YSc<sub>5</sub>O<sub>9</sub> in P3m1 | PET-OMAD-S+D3(BJ) (machine-learned potential) | volume per atom: 11 Å3/atom
MoPt2-type VPt2 in Immm, -1% biaxial strain in the (001) plane | mBEEF | volume per atom: 14 Å3/atom; vs expt.: unstrained VPt2 (Immm): volume = 14.39 Å³/atom (diffraction)
AlInBaTe<sub>4</sub> in P4/nbm | r2SCAN | volume per atom: 38 Å3/atom
InNi<sub>2</sub> in Fd-3m | r2SCAN | volume per atom: 14 Å3/atom; vs expt.: InNi2 (P63/mmc): volume = 12.97 Å³/atom (diffraction)
AlMgNS in P4/mmm | PBEsol | volume per atom: 13 Å3/atom
Ga<sub>4</sub>HgAs<sub>4</sub>Se in R3m | PET-MAD-S 1.6 (machine-learned potential) | volume per atom: 24 Å3/atom
AlB2-type zirconium boride in P6/mmm | LDA | volume per atom: 10 Å3/atom; vs expt.: volume = 10.18 Å³/atom (diffraction)
calcium magnesium silicide in P4/nmm | r2SCAN | volume per atom: 23 Å3/atom; vs expt.: CaMgSi (Pnma): volume = 22.68 Å³/atom (100 K, diffraction)
AlInIr<sub>2</sub> in P4/mmm | MS-PBEl | volume per atom: 15 Å3/atom
Au<sub>2</sub>PtY in P4/mmm | PBEsol | volume per atom: 18 Å3/atom
ZnSe in R3m | r2SCAN | volume per atom: 23 Å3/atom; vs expt.: ZnSe (F-43m): volume = 22.76 Å³/atom (diffraction)
AlYLaMg in F-43m | N12-SX | volume per atom: 27 Å3/atom